Simulation summary

DFT-PBE predicts that In2GaSbAs2 (P3m1) has a theoretical density of 5.307 g/cm^3, a mean NN distance of 2.619 Å, a lattice parameter a of 4.384 Å, a lattice constant c of 10.73 Å and a ⟨d⟩ from the Sb site to its 4 NNs of 2.734 Å. PET-OMAD-S (machine-learned potential) predicts that Sn4Ge3Si5 (Cm) has an incompressibility of 52 GPa. DFT-PBE gives La2O3 (P6/mmm) (started as P-62m) an energy per atom referenced to the P3̄m1 structure of 209.0 meV atom⁻¹. DFT-PBEsol predicts that Cu2CoSiS4 (I-42m) has a magnetization M of 0.0 Bohr magnetons per atom. DFT-PBEsol predicts that rhombohedral barium metatitanate ((0001) biaxial strain, ε_∥ = +3%, ε_⊥ = 0) has a computed bandgap of 2.5 eV. As measured, BaTiO3 (P4mm) has a band gap of 3.3 eV (n-type). MACE-MPA-0 (machine-learned potential) predicts that rhombohedral ZnSiCl₆ (R3̄) has a cell volume per atom of 22 A^3/atom. SevenNet-l3i5 (machine-learned potential) predicts that alpha-elemental tantalum (uniaxial strain ε = +1.6% along [110]) has a cell volume per atom of 18 A^3/atom. Measurements on unstrained Ta (Im-3m) find a volume of 18.06 Å³/atom (diffraction). PW91 predicts that Hf2TiVO8 (Cm) has a formation energy of -3.1 eV/atom.